- Mg2YAs2 in P-3m1: DFT (PBEsol) cell volume per atom 21.9 Å³/atom
- Cd1 Pb3 S2 Se2 in R3m, under uniaxial strain of -3% in the [11-20] direction: HSE06 hybrid DFT calculated band-gap energy 1.09 eV
- YCo in Cmcm, on the lattice of YGe: r2SCAN+rVV10 DOS near E_F (about ±0.2 eV) 0.969 states/eV per atom, Fermi velocity averaged over the Fermi surface 2.693 10⁵ m/s, spin polarization near the Fermi level -37.54 %, highest spin moment of any atom 1.446 Bohr magnetons
- Co3 Ni1 V2 in Cmmm, at 2.5 gigapascals: r2SCAN meta-GGA lowest q = 0 optical phonon frequency ν_opt (minus sign if imaginary) 148.2 cm-1
- Ag2 Au1 Cl6 K3 in C2/m: HLE16 direction-averaged optical dielectric constant 1.942, static refractive index n(0) averaged over directions 1.393
- Ge1 Li2 Ra1 Se4 in I-42m, biaxial ε_∥ = -0.8%, (001) plane: PET-MAD-S 1.6 (machine-learned potential) lowest q = 0 optical phonon frequency ν_opt (minus sign if imaginary) 50.43 cm-1
- L12 Ni3Al: PBEsol+SOC DOS near E_F (about ±0.2 eV) 0.925 states/eV per atom, highest spin moment of any atom 0.237 Bohr magnetons, maximum absolute local orbital moment 0.015 Bohr magnetons; vs measured: ordered moment 0.075 μB (cubic Cu3Au type (L1_2), for Ni, magnetisation)
- W2NbIr in P42/mmc: r2SCAN+SOC DOS near E_F (about ±0.2 eV) 1.040 states/eV per atom
- Ga1 Hf1 Zr1 in P4/nmm: MACE-MPA-0 (machine-learned potential) elastic modulus C44 30.45 GPa, ν (Hill average) 0.337, speed of sound (longitudinal, polycrystalline) 3.781 km/s, shear sound speed (polycrystalline) 1.873 km/s, Debye temperature from elastic constants 228.7 K
- Ag1 Cu1 Mn1 Se4 Sn1 in I-4, at the lattice parameters of CuAgHgSnSe4: HSE06 hybrid DFT net magnetic moment μ 0.62 μB per atom
- L10 ZnPt: HSE06 hybrid DFT (remark: without LO-TO splitting) ω_max(Γ) 196 cm-1
- In4 S1 Sb4 Zn1 in R3m: HSE06 hybrid DFT calculated band-gap energy 0.29 eV
- Na2BaSiTe4 in I-42m: HISS calculated lowest direct band-gap energy E_dir 2.019 eV
- Al2 V2 Zn1 in P-1: DFT (PBEsol) calculated band-gap energy 0.00 eV
- Hf1 Ir1 Nb1 Ta1 in F-43m: SevenNet-l3i5 (machine-learned potential) arithmetic mean of the Voigt and Reuss shear moduli 33.75 GPa, Young's modulus E in the Hill approximation 96.11 GPa, elastic modulus C11 250.8 GPa, elastic modulus C12 190.7 GPa, elastic modulus C44 36.45 GPa, ν (Hill average) 0.424
- Ca1 Cu2 Ge1 Te4 in I-42m, biaxial ε_∥ = -2.4%, (100) plane: DFT (PBEsol) cell volume per atom 29.1 Å³/atom
- ordered Sc0.5In0.25Ga0.25N in P2/m, under biaxial strain of +2.4% in the (001) plane, other dimensions fixed: DFT (PBEsol) strain-induced change in total energy 18.44 meV per atom, average in-plane stress (tensile positive) 10.97 GPa
- ordered HgS0.75Se0.25 in I4/mmm: DFT (PBEsol) lowest q = 0 optical phonon frequency ν_opt (minus sign if imaginary) 41.61 cm-1
- Ru3 Zn1 in Pmmm: HSE06 hybrid DFT calculated band-gap energy 0.00 eV
- wurtzite AlAs: DFT-LDA calculated band-gap energy 1.61 eV; vs measured: AlAs (F-43m): band gap 2.16 eV (approximate)
- C1 Hf3 N3 Zr1 in I4mm: r2SCAN meta-GGA ρ_ab (phonon-limited, 300 K) 11.64 micro-ohm cm, e-ph resistivity at room temperature (I ∥ c) 24.72 micro-ohm cm, e-ph coupling constant 0.536, average distance an electron travels between collisions at room temperature 7.673 nm
- Se6 Sn1 Ti1 Zr1 in P3m1, under uniaxial strain of +1.5% in the [0001] direction: HSE06+D3 unit-cell edge length a 3.715 Å, unit cell dimension c 19.09 Å, density 5.326 g/cm^3, ⟨d_NN⟩ 2.643 Å, shortest bond length from Se to its first coordination sphere 2.583 Å, largest Se–ligand distance in the first coordination shell 2.674 Å
- ordered Sc0.5In0.5N in P4/nmm: SevenNet-0 (machine-learned potential) (remark: without LO-TO splitting) ω_max(Γ) 484 cm-1
- Co2 Si2 Zr1 in I4/mmm: DFT (PBEsol) ρ_ab (phonon-limited, 300 K) 17.43 micro-ohm cm, e-ph resistivity at room temperature (I ∥ c) 7.334 micro-ohm cm, e-ph coupling constant 0.205, average distance an electron travels between collisions at room temperature 10.86 nm
- ordered K2Si0.5Ge0.5P2 in I222, under uniaxial strain of -1% in the [001] direction: r2SCAN meta-GGA ε_s 9.5
- Be2 Cd1 S5 Zn2 in R3m, at 12 gigapascals: r2SCAN meta-GGA change in cell volume -11.46 %
- Hf1 O6 Sc2 Zn1 in R-3: DFT (PBEsol) bulk modulus B_0 132 GPa
- Al3 Mn1 Ni2 in P4/mmm: DFT (PBEsol) lowest q = 0 optical phonon frequency ν_opt (minus sign if imaginary) 145.2 cm-1
- Cu2HgSnSTe3 in Cm, at 1.5 GPa: HSE06 hybrid DFT (remark: doubtful) calculated lowest direct band-gap energy E_dir 0.512 eV
- Al3 As1 P2 in Imm2: r2SCAN meta-GGA bulk modulus B_0 86 GPa
- Pt2 S1 Se5 Zr1 in P3m1, under uniaxial strain of +1.5% in the [0001] direction: HSE06+D3(BJ) DOS near E_F (about ±0.2 eV) 0.092 states/eV per atom, strain-induced change in total energy 0.656 meV per atom, uniaxial stress σ (positive in tension) 0.690 GPa
- ordered Ta0.5Nb1.5Se in P4mm: SCAN+rVV10 DOS near E_F (about ±0.4 eV) 0.544 states/eV per atom